DFT results

When MgAgZn2Te4 in Ama2 is calculated with PBEsol, the density of states within about 0.4 eV of the Fermi level is 0.383 states/eV per atom, the shear modulus (Hill average) is 11.67 GPa, the Young's modulus (Hill average) is 32.26 GPa, the Poisson's ratio (Hill average) is 0.383, the longitudinal speed of sound in a polycrystal is 3.369 km/s and the transverse speed of sound in a polycrystal is 1.470 km/s. We ran PBEsol on Ni3Co2 in Immm and found that its density is 9.414 g/cm³, its mean distance to the nearest neighbour is 2.427 Å, its lattice constant a is 2.434 Å, its lattice constant b is 3.498 Å, its lattice constant c is 12.18 Å and its mean distance from the Co site to its 12 nearest neighbours is 2.447 Å. In experiments on Co0.4Ni0.6 (alloy, Fm-3m), the density is 9 g/cm³ (film, electrodeposited). When HfTiIr2Co2Ga2 in P-4m2 (on the lattice of HfMnIr2Co2Ga2) is calculated with HISS, the calculated band gap is 0.00 eV. We ran TM on TiFe2In in P4/mmm (spins up-up-down-down) and found that its density of states within about 0.4 eV of the Fermi level is 0.921 states/eV per atom and its largest spin moment on one atom is 0.616 μB. When CClN in Pmmn (external pressure of 3 GPa) is calculated with LDA, the mean electron mass is 0.74 m_e. When Zn3Cd4MgS8 in P3m1 (uniaxial strain ∥ [0001]: +1.6%) is calculated with PBEsol, the calculated band gap is 1.17 eV. We ran r²SCAN on Ti2FeSi2 in P4/mbm and found that its density of states within about 0.2 eV of the Fermi level is 0.446 states/eV per atom, its spin polarisation near the Fermi level is -18.83 % and its largest spin moment on one atom is 2.270 μB. When Au2GaTe3 in Cc is calculated with MACE-MPA-0 (machine-learned potential) (remark: without LO-TO splitting), the top optical phonon is 178 cm-1. When CoSnTe in P21/c is calculated with SevenNet-l3i5 (machine-learned potential), the shear modulus (Hill average) is 30.25 GPa, the Young's modulus (Hill average) is 80.88 GPa, the Poisson's ratio (Hill average) is 0.337, the longitudinal speed of sound in a polycrystal is 3.890 km/s, the transverse speed of sound in a polycrystal is 1.929 km/s and the elastic Debye temperature is 234.4 K. We ran AM05 on CdMg2As2O8 in P-1 (constrained to the Mg2CuAs2O8 lattice) (remark: doubtful) and found that its mean electron mass is 0.38 m_e. We ran PBEsol on GaPd6W in P4/mmm ((100)-plane biaxial strain: -1%) and found that its density of states within about 0.2 eV of the Fermi level is 0.689 states/eV per atom, its energy relative to the unstrained cell is 2.820 meV/atom and its mean in-plane stress, positive in tension is -2.988 GPa. When MnPt7Si2 in I4/mmm (-3% uniaxial strain along [001]) is calculated with WC, the net moment is 0.43 μB/atom. We ran r²SCAN on Zn6Mg2Cs2As3P3 in C2 (67% unlike-species pairs, C2 ordering) and found that its energy of formation is -0.52 eV/atom. When Ni3Pt3Co in Imm2 (constrained to the CoAu3Ni3 lattice) is calculated with HISS, the density of states within about 0.2 eV of the Fermi level is 0.290 states/eV per atom, the spin polarisation near the Fermi level is -21.63 % and the largest spin moment on one atom is 2.479 μB. We ran rev-vdW-DF2 on SnHgNa2SSe3 in Cm (remark: doubtful: it includes the strain energy of another functional's geometry) and found that its energy of formation is -0.62 eV/atom. When sodium tin trichloride in Cm is calculated with WC, the calculated band gap is 2.94 eV. We ran HSE06 on GaSr3 in P4/mmm (remark: without LO-TO splitting) and found that its top optical phonon is 108 cm-1. When Fe2AlB2 in Cmmm (spins up-up-down) is calculated with PBEsol+SOC, the density of states within about 0.4 eV of the Fermi level is 0.627 states/eV per atom, the largest spin moment on one atom is 1.054 μB, the largest orbital moment on one atom, in size is 0.008 μB and the energy relative to the parallel start is 35.57 meV per Fe atom. When Fe2AlB2 (orthorhombic Fe2AlB2 type, Cmmm) is measured, the ordered moment is 1 μB (powder, for Fe, magnetometry). When As2Se3S in Cm (constrained to the Sb2Se3S lattice) is calculated with RS-DDH, the calculated smallest direct gap is 0.988 eV. We ran PBEsol on cadmium orthogermanate in Pbam and found that its elastic Debye temperature is 398.9 K and its hole mass (harmonic mean over directions) is 2.068 m_e. When PdScAs2 in P4/nmm is calculated with PBEsol, the volume is 17.1 Å³/atom. We ran PET-OMat-S (machine-learned potential) on Ba6AlSbAs in P-6 and found that its volume is 42.2 Å³/atom. We ran r²SCAN+D3(BJ) on C4H4N8 in P2_1/c (external pressure of 0.5 GPa) and found that its mean electron mass is 1.56 m_e. When SnHgLi2S2Te2 in Ama2 is calculated with PBEsol, the energy of formation is -0.51 eV/atom.